Compound	Symmetry	System	Functional	Remark	Result	lab value
Mg4ZnO5	R-3m	Au substituting for Mg (site 2 of 2), 1 in 16	vdW-DF-C09	doubtful: the moment doesn't fit the electron count, so bands are partly filled on this k-mesh	total magnetization of the cell 0.749 μB; maximum spin magnetic moment on a single atom 0.330 μB	-
lead sulphide	P6₃mc	-	PET-OMat-S (machine-learned potential)	-	V/N 28.1 Å^3/atom	PbS (Fm-3m): volume 26.06 Å³/atom (250 K, diffraction)
monoclinic BeBr2	No. 15	substitutional silver on the beryllium site, substituted fraction x = 1/10	PBE+D3(BJ)	-	lattice parameter a 8.159 Å; cell length b 10.14 Å; cell parameter along the c axis 5.689 Å; doped-site bond distance d_avg, averaged over the 4 nearest neighbours 2.611 Å; relative change in volume per atom 3.519 %	-
C₂SiW	P3m1	neutral silicon antisite on the tungsten site (Si_W) (site 1 of 2), 32-atom cell, μ_i = μ_i(pure element)	DFT-LDA	doubtful: it includes the strain energy of another functional's geometry	ΔE_f -0.04 eV	-
ordered In₀.₂₅Ga₀.₂₅Al₀.₅Sb	Pmm2	-	GGA-PBEsol	-	lattice parameter a 4.414 Å; cell length b 4.418 Å; cell parameter along the c axis 12.47 Å	-
O₈ScTa₂Y	P2	fluorine dopant on an oxygen site (F_O) (next to 2 Ta and 1 Y), 6.25% F-doped	r²SCAN	doubtful	maximum spin magnetic moment on a single atom 0.269 μB	-
Ga₃PSb₂	P3m1	sulfur dopant on a phosphorus site (S_P) (site 1 of 2), 1 in every 6 substituted	r²SCAN	-	theoretical occupied-unoccupied gap 0.000 eV	-
LaMnSi	P4/nmm	(100) face, 8.0 Å thick layer	rVV10	-	mean density of states in a window of roughly ±0.2 eV centred on E_F 1.109 states/eV per atom; spin polarization near E_F -13.38 %; maximum spin magnetic moment on a single atom 1.999 μB	-
zinc blende gallium antimonide	-	(110) face, 8.8 Å thick layer	HSE	-	CBM depth below vacuum 3.77 eV	electron affinity 4.06 eV (single crystal, (110) face, photoelectric threshold minus gap)
NaLaHf2O6	I-42m	-	mBJ	-	theoretical band-gap energy 4.18 eV	-
orthorhombic zinc silicon nitride	-	(100) face, 10.5 Å thick layer	GGA-PBE	-	theoretical band-gap energy 2.13 eV	-
ordered Sn₁.₅Ge₀.₅SiN₄	Pm	neutral nitrogen monovacancy (V_N) (site 2 of 8), periodic cell with 28 atoms	GGA-PBEsol	-	largest atomic shift in the host crystal 0.552 Å	-
CGe₃Si₄	P4̄3m	-	GGA-PBE	-	mean density of states in a window of roughly ±0.4 eV centred on E_F 0.100 states/eV per atom	-
wurtzite cadmium telluride	-	-	GGA-PBE	-	theoretical direct gap E_g,dir 0.815 eV	CdTe (wurtzite, P63mc): band gap 1.53 eV (nanostructure, micro-photoluminescence)
C₂K₂Pd	P3̄m1	-	GGA-PBE	-	theoretical largest E_g near the Fermi energy 1.425 eV; theoretical occupied-unoccupied gap 1.425 eV	optical gap 2.55 eV (at the absorption edge's inflection point, at an unstated temperature, by diffuse reflectance, on a powder)
ordered LiCl₀.₅Br₀.₅	P4/mmm	(110) face, 5.3 Å thick layer	HSE06@PBE	-	ionization potential (IP) 7.88 eV	-
S₂Sb₂SnTe₂	R3m	2D slab, number of layers: 1	r²SCAN	doubtful: it includes the strain energy of another functional's geometry	formation energy -0.19 eV per atom	-
BiSb₃Se₃Te₃	Cm	2D slab, number of layers: 1	PBE+D3(BJ)	-	average nearest-neighbor distance 2.914 Å; thickness t measured between outermost atomic centres 7.196 Å; lattice parameter a 4.154 Å; cell length b 7.197 Å	-
AgAu₂C₆N₆Rb₃	P1̄	-	HSE06@PBE	-	theoretical band-gap energy 4.37 eV	-
BiYO3	P3m1	(11-20) surface, 3.8 Å film	GGA-PBE	-	surface formation energy 0.44 J/m^2	-
B1 lithium chloride	-	(110) face, 12.6 Å thick layer	WC	-	theoretical band-gap energy 5.26 eV	bulk LiCl (rock-salt, Fm-3m): band gap 9.5 eV (approximate)
ordered Ge₀.₇₅Si₀.₂₅	R3m	phosphorus dopant on a germanium site (P_Ge) (next to 1 Ge and 3 Si), 1 in every 21 substituted	DFT-LDA	doubtful	substitution energy 0.43 eV	-
Mn₂Na₁₄O₉	P3̄	phosphorus dopant on an oxygen site (P_O) (site 3 of 3), 1 in every 9 substituted	GGA-PBEsol	-	substitution energy 3.93 eV	-
TiMo2PtS8	P3m1	neutral S-on-Mo antisite (site 1 of 2), 36-atom cell, from the pure elements	PET-OMat-S (machine-learned potential)	doubtful: it includes the strain energy of another functional's geometry	ΔE_f 6.27 eV	-